First-principles data

Calculations on Sc₅Ge₃ (space group P6₃/mcm) (under uniaxial strain of +1.6% in the [11̄00] direction) with HSE06 yield a computed band gap of 0.0 eV.

With PBEsol, we obtain for Na2Cu2CrTe4 (space group C2/m) a computed band gap of 0.0 eV.

Calculations on CsCl-type CoFe ((110) biaxial strain, ε = +3%) with HSE06 yield a computed band gap of 0.0 eV. When unstrained CoFe (phase not stated) is measured, the band gap is 0 eV (metallic, no gap).

With rev-vdW-DF2, we obtain for TiSnS₂Se₂ (space group Cm) (under uniaxial strain of -2.4% in the [010] direction) a computed band gap of 0.0 eV.

With PBEsol, we obtain for PdH2 (space group Fm-3m) a computed band gap of 0.0 eV.

Calculations on HfNi₆Ge₆ (space group P6/mmm) ((0001) biaxial strain, ε∥ = +1.5%, ε⊥ = 0) with HSE06 yield a computed band gap of 0.0 eV.

Calculations on GaInAs2 (space group Pmc21) with HSE06 yield a computed band gap of 0.7 eV. Measurements on Ga0.5In0.5As (alloy) find a band gap of 0.8 eV (polycrystal, 100 K, direct, n = 5e16 to 2.5e18 cm-3, photoconductivity).

Calculations on Mo₂Ru (space group P3̄m1) with HSE06 yield a computed band gap of 0.0 eV.

With WC, we obtain for LaAgInGa₂ (space group Imm2) a computed band gap of 0.0 eV.

With HSE06+D3(BJ), we obtain for ScOI (space group C2/m) a computed band gap of 3.1 eV.

With HSE12, we obtain for β-Li₃TaO₄ (space group C2/c) (under uniaxial strain of -3% in the [100] direction) a computed band gap of 6.7 eV. Measurements on unstrained Li3TaO4 (C2/c) find a smallest direct gap of 4.85 eV (diffuse reflectance).

With r2SCANh, we obtain for C₁₀H₈Br₂Cl₂N₂Pt (space group P1̄) (under 2 GPa) a computed band gap of 2.8 eV.

With vdW-DF2, we obtain for Ta₂Pt₂GeSi (space group Pmc2₁) a computed band gap of 0.0 eV.

Calculations on SbP₃N₄ (space group Cm) with HSE06 (remark: doubtful: the gap is so narrow that the bands may be crossed or inverted) yield a computed band gap of 0.1 eV.

Calculations on As₄Se₂S₃ (space group C2/c) (under uniaxial strain of -1.2% in the [100] direction) with LDA yield a computed band gap of 0.5 eV.

Calculations on fergusonite YNbO4 (space group C2/c) (-1.5% biaxial strain in the (010) plane) with HSE06 yield a computed band gap of 5.3 eV. As measured, unstrained YNbO4 (monoclinic fergusonite, C2/c) has a band gap of 4.56 eV (powder, 300 K, diffuse reflectance).

Calculations on K₂CdGeSe₄ (space group I4̄) with HSE06 yield a computed band gap of 2.6 eV.

With TM, we obtain for PbSn₂HgSe₄ (space group Cmmm) a computed band gap of 0.0 eV.

With HSE06+D3, we obtain for Zr2Sn2S7Se (space group P3m1) a computed band gap of 1.5 eV.

With HSE12s, we obtain for W4NiGaS8 (space group F-43m) a computed band gap of 0.0 eV.

With HSE06, we obtain for Ti₄SnSiC₂ (space group P6̄m2) (under uniaxial strain of +0.5% in the [112̄0] direction) a computed band gap of 0.0 eV.

With r²SCAN, we obtain for Ru₂Nb₂C₃ (space group C2/m) (at the lattice parameters of Cr₂Nb₂C₃) a computed band gap of 0.0 eV.

With vdW-DF-cx, we obtain for Cu₂ZnSnS₂Se₂ (space group P1) a computed band gap of 0.0 eV.

Calculations on HfZr₃O₈ (space group P422) with HSE06 yield a computed band gap of 5.5 eV.

Calculations on Cd₂Sn₂SiO₈ (space group C2/m) with PBEsol+D3 yield a computed band gap of 0.9 eV.

With MS-B86bl, we obtain for Na2Sb2SeS3 (space group R-3m) (remark: doubtful: the cell's symmetry or starting geometry may have kept it from a lower structure) a computed band gap of 1.0 eV.

With HSE03, we obtain for NaSrHgBi (space group F-43m) (-4.5% biaxial strain in the (001) plane) a computed band gap of 0.3 eV.

With PBE0, we obtain for Cd₃Zn₃S₂Te₄ (space group Pm) a computed band gap of 1.8 eV.

Calculations on ZrSnS4 (space group Imm2) with HSE06 yield a computed band gap of 1.7 eV.

Calculations on In6Al2O (space group Fm-3m) (on the lattice of Y6Al2O) with HSE06 yield a computed band gap of 0.0 eV.

With HSE06+D3, we obtain for Sn4TiS4Se6 (space group P3m1) a computed band gap of 1.1 eV.

Calculations on Mg₂ZnAl₂ (space group P2/m) with LDA yield a computed band gap of 0.0 eV.